Calculated properties

When the lead cadmium tin sulfide Pb<sub>2</sub>CdSn<sub>3</sub>S<sub>6</sub> (space group C2/m) (-3% axial strain along [100] at fixed cross-section) is calculated with HSE06, the calculated band gap E<sub>g</sub> is 0.5 eV.
We ran GW (G0W0@LDA) on ZrGeO<sub>4</sub> (space group Cmmm) and found that its calculated band gap E<sub>g</sub> is 3.2 eV.
We ran HSE06 on RbNiO<sub>6</sub>I (space group P312) (4.5 GPa) and found that its calculated band gap E<sub>g</sub> is 3.3 eV.
When the mercury magnesium zinc sulfide Hg<sub>2</sub>MgZn<sub>3</sub>S<sub>6</sub> (space group Pm) is calculated with TASK, the calculated band gap E<sub>g</sub> is 2.1 eV.
When Tl<sub>2</sub>CrFCl<sub>3</sub> (space group Immm) is calculated with HISS, the calculated band gap E<sub>g</sub> is 2.2 eV.
We ran r2SCAN on Sn<sub>5</sub>STe<sub>4</sub> (space group R-3m) ((10-10)-plane biaxial strain: +2%) and found that its calculated band gap E<sub>g</sub> is 0.0 eV.
When AsI<sub>2</sub> (space group P-1) is calculated with HSE06+D3(BJ), the calculated band gap E<sub>g</sub> is 1.9 eV.
When the beryllium mercury sulfide BeHg<sub>3</sub>S<sub>4</sub> (space group P-43m) ((001)-plane biaxial strain: -1.2%) is calculated with SCAN, the calculated band gap E<sub>g</sub> is 0.7 eV.
When Cs<sub>3</sub>SO<sub>4</sub>H (space group P-43m) is calculated with HSE06, the calculated band gap E<sub>g</sub> is 3.8 eV.
When the magnesium mercury lead phosphide MgHgPb<sub>2</sub>P<sub>4</sub> (space group I-4) is calculated with HSE06, the calculated band gap E<sub>g</sub> is 0.3 eV.
When LaTaN<sub>2</sub>O (space group P4mm) is calculated with HSE06, the calculated band gap E<sub>g</sub> is 1.5 eV. When LaTaN2O (C2/m) is measured, the band gap is 1.99 eV (powder, diffuse reflectance).
When Ca4N2HBr (space group R-3m) (on the lattice of Sr4N2HBr) is calculated with PBEsol, the calculated band gap E<sub>g</sub> is 2.2 eV.